Calculated properties

Within PET-OMat-S (machine-learned potential), NbWHf2O8 (Cm) (remark: doubtful: it relaxed to a cell whose proportions differ from the given one's by over 8%) is found to have a frequency of the lowest Γ-point optical mode (negative values denote imaginary frequencies) of 58.07 1/cm.

wurtzite CdTe was studied in GW (G₀W₀@PBE), where its calculated direct band gap equals 1.298 eV. In experiments on CdTe (P63mc), the band gap is 1.47 eV (film, UV-Vis absorption).

Within r2SCAN, HgSTeZn (P3m1, trigonal) (+1.5% biaxial strain in the (0001) plane) is found to have a unit cell dimension a of 4.327 angstrom, a lattice parameter c of 13.74 angstrom, a ρ_calc of 6.346 g/cm3, a mean NN distance of 2.542 angstrom, a shortest Hg–X distance (X in the first shell) of 2.562 angstrom and a maximum distance from Hg to its first-shell neighbors of 2.829 angstrom.

HfO4Si4Zr3 (I4mm, tetragonal) was studied in MACE-MPA-0 (machine-learned potential), where its compression modulus equals 187 GPa.

Within PBEsol, CoNiF4 (P21/c) (-2.25% uniaxial strain along [010]) is found to have a net magnetization of 0.00 Bohr magnetons per atom.

AlGa6InN8 (P-42m, tetragonal) (-1% biaxial strain in the (001) plane) was studied in HSE06@PBE, where its calculated bandgap energy equals 2.80 eV.

Within PET-MAD-S 1.6+D3(BJ) (machine-learned potential), a 2D form of Hf2S3Se3Zr (+1% uniaxial strain along a shortest lattice vector) is found to have a strain energy per atom of 0.877 meV per atom and a σ2D (uniaxial, tensile positive) of 0.692 N/m.

Within PBE, AgMnO2 (P63/mmc, hexagonal) is found to have a volume of 12.7 Å3/atom.

Within r2SCAN, NbO8Ti3 (P63mc, hexagonal) is found to have a heat of formation of -3.14 eV/atom.

MoS4Zr (P-6m2, hexagonal) was studied in LDA, where its volume equals 18.8 Å3/atom.

CrN4Nb3 (C2/m, monoclinic) was studied in r2SCAN (remark: not the ground state; doubtful: it includes the strain energy of another functional's geometry), where its heat of formation equals -1.01 eV/atom.

SZn (P63mc, hexagonal) (-0.75% uniaxial strain along [0001]) was studied in PBEsol, where its strain energy per atom equals 0.490 meV per atom and its uniaxial normal stress (compression negative) equals -0.869 GPa.

Within SevenNet-0+D3(BJ) (machine-learned potential), AlGa3In2Sb6 (P3m1, trigonal) is found to have a compression modulus of 45 GPa.

Eu3Rh9Pb3Ge2 (P-62m) was studied in PBE+U, where its net magnetization equals 1.22 Bohr magnetons per atom.

Within SCAN, La2AuZn (P4/mmm) (remark: doubtful: it includes the strain energy of another functional's geometry) is found to have a heat of formation of -0.68 eV/atom.

CaAl2HfO6 (Imm2) was studied in SevenNet-l3i5 (machine-learned potential), where its frequency of the lowest Γ-point optical mode (negative values denote imaginary frequencies) equals -150.1 1/cm.